Calculated properties

formula  symmetry  system  theory  remark  result  measured
K2MgGeS4  I-42m  -  BLYP+D3  doubtful  hole effective mass m_h* harmonically averaged over directions 1.593 m_e  -
Ba4SbTe2I  I4/mmm  -  DFT-r2SCAN  -  hole effective mass m_h* harmonically averaged over directions 0.439 m_e; G_Hill 15.95 GPa; VRH Young's modulus 40.05 GPa; single-crystal elastic constant C11 69.04 GPa; single-crystal elastic constant C12 8.24 GPa  -
TaTi3C4  Pm-3m  -  PET-MAD-S 1.6 (machine-learned potential)  -  V/N 10.5 Å3/atom  -
CaH2  P4/nmm  -  DFT-HSE06  -  theoretical electronic band gap 3.84 eV  -
orthorhombic W₂Co₂Ni₃  Cmmm  -  r2SCAN+rVV10  -  near-Fermi-level density of states (DOS, window half-width ≈ 0.2 eV) 0.660 states/eV per atom; spin polarization near E_F -21.24 %; largest local magnetic moment (spin contribution) 2.002 μB  -
ZnTa2O6  P42/mnm  -  DFT-r2SCAN  doubtful: two programs disagree under PBEsol  extinction coefficient κ (λ = 193 nm) 1.391  -
hexagonal PbTe (lead monotelluride)  P6₃/mmc  -1% strain applied along the [0001] axis  DFT (LDA)  -  V/N 33.4 Å3/atom  unstrained PbTe (Fm-3m): volume = 33.61 Å³/atom (298 K, diffraction)
monoclinic C₁₄H₁₀N₂  P2₁/c  external pressure of 0.5 GPa  rVV10  -  lowest zone-center optical phonon frequency (negative if imaginary) 57.44 cm^-1  -
trigonal YZrSbO₆  P312  -  DFT-HSE06  -  theoretical electronic band gap 4.95 eV  -
C14H8ClNO2  P212121  at 3 GPa  DSH  -  theoretical electronic band gap 3.59 eV  -
1T-chromium ditelluride  P3̄m1  -  r2SCAN+rVV10  -  magnetization M 0.86 μB/atom  saturation moment per atom = 0.7 μB (magnetisation)
FePt2Cd  P4/mmm  -  PET-OMat-S (machine-learned potential)  -  lowest zone-center optical phonon frequency (negative if imaginary) 76.43 cm^-1  -
monoclinic W₃PtS₆Se₂  C2/m  -  r2SCAN+rVV10  -  average W-site bond length (6 nearest neighbors) 2.482 Å  -
Al4N2AsBi  P3m1  at 10 GPa  vdW-DF-C09  -  near-Fermi-level density of states (DOS, window half-width ≈ 0.2 eV) 0.218 states/eV per atom  -
tetragonal Cs₄RbAuO₂S  P4/mmm  -  AM05  doubtful  hole effective mass m_h* harmonically averaged over directions 1.593 m_e  -
orthorhombic Sc₅P₄Se  Immm  in the Sc₅As₄Se lattice  MS0  -  near-Fermi-level density of states (DOS, window half-width ≈ 0.2 eV) 0.198 states/eV per atom  -